DFT results

* sulvanite-type copper tantalum sulfide: PET-OMAD-S+D3(BJ) (machine-learned potential) volume per atom 18.9 A^3/atom
* hexagonal barium zirconate (P6₃/mmc, No. 194): PBE0+D3(BJ) calculated largest Eg near the Fermi energy 5.451 eV, calculated E_LUMO − E_HOMO 5.451 eV; vs observed: BaZrO3 (cubic perovskite, Pm-3m): band gap = 4.8 eV (powder, UV-visible spectroscopy)
* tetragonal intermetallic Nb₂W₃ (I4/mmm, No. 139), neutral W-site vacancy (VW) (next to 4 Nb and 4 W), 25-atom supercell: LAK electronic DOS in a window of about ±0.4 eV centered on the Fermi energy 0.634 states/eV per atom
* monoclinic YSc₂N₃ (yttrium scandium nitride) (C2/m, No. 12), neutral N-site vacancy (VN) (site 3 of 4), 24-atom supercell: r2SCAN mean outward displacement of first-shell atoms from the defect site 0.056 Å, maximum displacement of a host atom from its unrelaxed position 0.122 Å